First-principles data

C15 TaCr₂, lead on the chromium site, 1 in every 16 substituted
functional: r²SCAN
lattice constant a: 6.965 Å
mean distance from the doped site to its 6 nearest neighbours: 2.643 Å
change in volume per atom: 3.622 %

D03 Fe3Ga [Fm-3m]
functional: MS1
density of states within about 0.4 eV of the Fermi level: 0.860 states/eV per atom
spin polarisation near the Fermi level: -51.32 %
largest spin moment on one atom: 2.459 μB
lab value: ordered moment = 1.7 μB (for Fe)

Mo4S2Se5Te [Pm], Nb substituting for Mo (next to 2 S, 3 Se and 1 Te), 1 in 16
functional: HSE06+D3(BJ)
theoretical widest gap near the Fermi level: 0.800 eV
theoretical gap between filled and empty levels: 0.000 eV

Y₃Co₂Sn₃(010) [No. 12], film thickness 10.8 Å
functional: AM05
remark: doubtful: it includes the strain energy of another functional's geometry
surface energy: 1.66 J/m²